First-principles data

r2SCAN+rVV10 run on PdS2Cl6 (#2), (011)-oriented surface finished: surface energy per unit area = 0.16 J/m2
HSE06 hybrid DFT run on FeCu2I4 (#121) finished: calculated Eg^dir = 2.50 eV, calculated Eg (with SOC) = 2.50 eV
r2SCAN meta-GGA run on L21 AlVCo2, (331)-oriented surface finished: surface energy per unit area = 2.98 J/m2
r2SCAN with the coupling to phonons run on RhYSi (#62) finished: Sommerfeld coefficient γ (r2SCAN, SOC-corrected where applicable) = 4.04 mJ/(mol K²)
r2SCAN meta-GGA run on InZn2AgTe4 (#82) finished: volume per atom = 31.1 A^3/atom
r2SCAN meta-GGA run on SnCu4Sc (#216) finished: volume per atom = 14.5 A^3/atom
r2SCAN meta-GGA run on Ga2Mn5Si (#139) (remark: the magnetic order is undecided) finished: magnetic moment = 0.84 μB per atom
DFT (PBEsol) run on antiperovskite InTi3N, (310)-oriented surface finished: work function Φ = 3.60 eV
r2SCAN+rVV10 with the gap of HSE06, with independent particles run on SnHgK2Te4 (#121) finished: film extinction coefficient at 365 nm = 1.39, 365 nm refractive index (RI) of the film = 2.74
DD-r2SCANH with spin-orbit coupling run on KIO3 (R3c) finished: offset of the lowest direct gap above the band gap computed with DD-r²SCANH = 0.00 eV
r2SCAN+rVV10 run on ZrInAl (I41/amd), (118) surface finished: surface energy per unit area = 1.56 J/m2
r2SCAN+rVV10 run on PbGeS2 (R3m), (11-20) surface finished: surface energy per unit area = 0.44 J/m2
Boltzmann equation in the hybrid HSE06 run on chalcopyrite BeSiAs2 (#122) finished: off-diagonal fraction κOD/κL at 300 K from phonon Boltzmann transport at the HSE06 level = 0.37 %, lattice thermal conductivity anisotropy κ_max/κ_min at 300 K (HSE06) = 1.02, smallest eigenvalue of the HSE06 κl tensor at 300 K = 137.28 W/m·K, mean relative phonon linewidth at 300 K (HSE06) = 0.2 %, HSE06-BTE ⟨κl⟩ at 300 K = 138.33 W/m·K
r2SCAN meta-GGA run on Pt4Y (#74) finished: shear elastic modulus = 53 GPa, Young's modulus E = 147 GPa
r2SCAN+rVV10 run on Sn2TlTe3 (#164) finished: volume per atom = 32.1 A^3/atom
HSE06 hybrid DFT run on orthorhombic antiperovskite Ba3GeO finished: calculated bandgap = 0.64 eV [expt.: optical gap = 0.58 eV (at an unstated temperature, by diffuse reflectance, on a polycrystal)]
r2SCAN meta-GGA run on GaFe (#123), (101)-oriented surface finished: work function Φ = 4.62 eV
DFT (PBEsol) run on ilmenite-type ZnGeO3 (R-3) finished: magnetic moment = 0.00 μB per atom
r2SCAN+rVV10 run on Au2TeSe2 (#12) finished: mass per unit volume = 9.89 g/cm³, ΔE vs. competing phases = 191 meV/atom, atomization energy per atom = 3.01 eV/atom, density of states at the Fermi energy = 0.50 per eV per atom
r2SCAN meta-GGA run on Ni2W3N (#213), (310)-oriented surface, spin-restricted finished: work function Φ = 4.54 eV
r2SCAN meta-GGA run on Ti4ScN5 (#71) finished: fraction of the positive contribution to thermal expansion canceled by modes with negative Grüneisen parameters at 300 K (r2SCAN) = 0.00 %, αV/3 at 300 K (r2SCAN, full QHA) = 7.9 ×10⁻⁶ K⁻¹
r2SCAN meta-GGA run on MgO (F-43m) finished: shear elastic modulus = 51 GPa, Young's modulus E = 134 GPa [expt.: MgO (cubic, Fm-3m): Young's modulus = 320 GPa; MgO (periclase (rocksalt), Fm-3m): shear modulus = 130.2 GPa (298 K, adiabatic)]
r2SCAN meta-GGA run on Ta5Ga2C3 (R-3m), (01-12) surface finished: work function Φ = 3.89 eV
HSE06 hybrid DFT run on Al2Sr3O6 (#8) finished: calculated bandgap = 5.01 eV [expt.: Al2Sr3O6 (Pa-3): band gap = 6.3 eV]